Calculated properties

With HSE06 hybrid DFT, we obtain for SiNCl (No. 29) a calculated lowest direct bandgap of 6.88 eV.

With r2SCAN+rVV10, we obtain for the ordered Mg0.2Zn0.8Te(10-10) surface (No. 156) a surface energy per unit area of 0.4 J/m^2.

With r2SCAN+U, we obtain for KNdMnWO6 (P21) a formation energy from the elements of -2.7 eV per atom.

Calculations on the β-uranium disilicide(20-21) surface (No. 191) with r2SCAN meta-GGA yield a work function φ of 4.0 eV. When USi2 (phase not stated) is measured, the work function is 3 eV (thermionic emission).

Calculations on KCuS (potassium copper sulfide) (No. 62) with strained cells' levels (r2SCAN, without spin-orbit coupling) yield a deformation potential constant E1 for electrons of 1.7 eV.

Calculations on B1 lead selenide with r2SCAN meta-GGA yield a Debye velocity vD of 2.05 km/s, a fastest elastic wave speed in any crystal direction of 3.99 km/s, a minimum acoustic velocity v_min over all propagation directions of 1.51 km/s, a polycrystalline specific acoustic impedance ρv_L of 27.1 MRayl and a Cahill minimum thermal conductivity κ_min at 300 K of 0.41 W/(m·K). As measured, it has a mean speed of sound of 1.963 km/s.

With r2SCAN+rVV10, we obtain for Zr3SnO8 (zirconium tin oxide) (No. 42) a theoretical density of 6.37 g/cm3, a signed distance to the hull of all other phases (positive above) of 44 meV/atom and a cohesive energy per atom of 6.98 eV per atom.

Calculations on CuPS3 (No. 136) with r2SCAN meta-GGA yield a shear modulus of 16 GPa and a Young's modulus of 40 GPa.

With r2SCAN+rVV10, we obtain for MgBe2Te3 (magnesium beryllium telluride) (No. 9) a magnetization M of 0.0 μB/atom.

Calculations on Sc2TiO5 (scandium titanium oxide) (No. 63) with HSE06 hybrid DFT yield a calculated bandgap of 4.9 eV.

Calculations on ordered In0.5Al0.5BO3 (No. 148) with HSEsol yield a calculated lowest direct bandgap of 6.26 eV, a theoretical density of 4.83 g/cm3 and a signed distance to the hull of all other phases (positive above) of -5 meV/atom.

With HSE06, with r2SCAN's spin-orbit correction, we obtain for orthorhombic cadmium metastannate a calculated band gap energy Eg of the photodiode material of 2.57 eV.